KUSi₂O₇ [P4/mbm] by r²SCAN+U => net magnetic moment 0.00 μB/atom
Sr₂YNi₂GaO₇ [Ima2] by r²SCAN+U => net magnetic moment 0.00 μB/atom
Mg₂Co₅ZnB₂ [P4/mbm] by DFT-r2SCAN => net magnetic moment 0.11 μB/atom
MnNiAl₁₂ [Amm2] by DFT-r2SCAN => net magnetic moment 0.00 μB/atom
Sc₆Co₇Al₁₆ [Fm3̄m] by DFT-r2SCAN => net magnetic moment 0.00 μB/atom
CaCo₂AsN [Cmcm] by DFT-r2SCAN => net magnetic moment 0.00 μB/atom
C8H5CoKO5 [C2/c] by r²SCAN+rVV10 => net magnetic moment 0.00 μB/atom
Y₆ZnSn₂ [P6̄2m] by DFT-r2SCAN => net magnetic moment 0.49 μB/atom
MnIr₅Zn₂B₂ [P4/mbm] by DFT-r2SCAN => net magnetic moment 0.00 μB/atom
NiPd₂I₆ [C2/m] by r²SCAN+U+rVV10 => net magnetic moment 0.00 μB/atom
TlAgCrCl₆ [C2] by r²SCAN+U+rVV10 => net magnetic moment 0.00 μB/atom
SrCr2As2 [I4/mmm] by DFT-r2SCAN => net magnetic moment 0.00 μB/atom
Sc₄CoNi₂Au [R3̄m] by DFT-r2SCAN => net magnetic moment 0.00 μB/atom
Rb₃V₂Cl₉ [P6₃/mmc] by r²SCAN+U+rVV10 => net magnetic moment 0.29 μB/atom
MnIn2O5 [Pnma] by r²SCAN+U => net magnetic moment 0.00 μB/atom
LaCe₂Cu₂Al₇ [R3̄m] by DFT-r2SCAN => net magnetic moment 0.00 μB/atom
KPuTeSe [R3m] by r²SCAN+rVV10 => net magnetic moment 1.25 μB/atom
Y₂CrFe [R3m] by DFT-r2SCAN => net magnetic moment 0.00 μB/atom
ScZrIn₂ [Cmmm] by DFT-r2SCAN => net magnetic moment 0.00 μB/atom
CoPd [R-3m] by DFT-r2SCAN => net magnetic moment 1.12 μB/atom; vs lab value: CoPd (alloy, Fm-3m): saturation moment per atom = 1.165 μB (magnetic induction)
Ti₉In₃C₂ [P3̄m1] by DFT-r2SCAN => net magnetic moment 0.46 μB/atom
CrMnRuSi [F4̄3m] by DFT-r2SCAN => net magnetic moment 0.25 μB/atom
NiMnTe6 [R-3] by DFT-r2SCAN => net magnetic moment 0.00 μB/atom
Ti₂VMo [Fm3̄m] by DFT-r2SCAN => net magnetic moment 0.82 μB/atom
TiTaNb [Fmm2] by DFT-r2SCAN => net magnetic moment 0.00 μB/atom
La₃FeSiS₇ [P6₃] by DFT-r2SCAN => net magnetic moment 0.00 μB/atom
RhPt₂Ag [R3̄m] by DFT-r2SCAN => net magnetic moment 0.25 μB/atom
Na3Cr2PaTe6 [C2/m] by r²SCAN+rVV10 => net magnetic moment 0.67 μB/atom
LaY₃ [P6₃/mmc] by DFT-r2SCAN => net magnetic moment 0.68 μB/atom
BaLaMnNbO₆ [P1] by r²SCAN+U => net magnetic moment 0.00 μB/atom
Cs₃Sc₂PaSe₆ [C2/m] by r²SCAN+rVV10 => net magnetic moment 0.00 μB/atom
CsRbV₂Br₈ [R3̄] by r²SCAN+U+rVV10 => net magnetic moment 0.33 μB/atom